Simulation summary

Formula & Symmetry & System & experiment & Functional & Remark & Highest Γ-point phonon frequency [cm⁻¹] \\
\hline
MgBeZn2Te4 & R3m, #160 & (10-10) biaxial strain, ε = -2.4% & - & HSE06 hybrid DFT & without LO-TO splitting & 493 \\
KNa2BiBr6 & R3 & +1.6% biaxial strain in the (0001) plane, other dimensions held & - & MACE-MPA-0 (machine-learned potential) & without LO-TO splitting & 153 \\
Cu5AuIn2 & I4/mmm & - & - & PET-OMAD-S (machine-learned potential) & without LO-TO splitting & 218 \\
4H-zinc sulfide & P63mc, #186 & (0001) biaxial strain, ε = +3.6% & unstrained ZnS (F-43m): highest zone-centre phonon 276.9 cm⁻¹ (inelastic neutron scattering at room temperature) & GGA-PBEsol & without LO-TO splitting & 327 \\
Ca2PdRh & Fm-3m, #225 & - & - & GGA-PBEsol & without LO-TO splitting & 221 \\
ScAg2Ga2 & I4/mmm & on the lattice of YAg2Ga2 & - & HSE12s & without LO-TO splitting & 261 \\
CoPt8 & I4/mmm, #139 & (001) biaxial strain, ε = +1.5% & - & SevenNet-0 (machine-learned potential) & without LO-TO splitting & 137 \\
gallium oxide (Ga2O3) & R3m, #160 & - & Ga2O3 (monoclinic beta, C2/m): highest zone-centre phonon 766.9 cm⁻¹ (single crystal, 293 K, polarized micro-Raman) & r2SCAN meta-GGA & without LO-TO splitting & 722 \\
Ta3Cu2 & I4/mmm & on the lattice of V3Cu2 & - & r2SCAN meta-GGA & without LO-TO splitting & 295 \\
In2BBi3 & Cm, #8 & - & - & HSE06 hybrid DFT & without LO-TO splitting & 524 \\
SrSnN2O8 & C2/m & - & - & GGA-PBEsol & without LO-TO splitting & 1097 \\
Ba2Rh & Fm-3m, #225 & - & - & optB88-vdW & without LO-TO splitting & 91 \\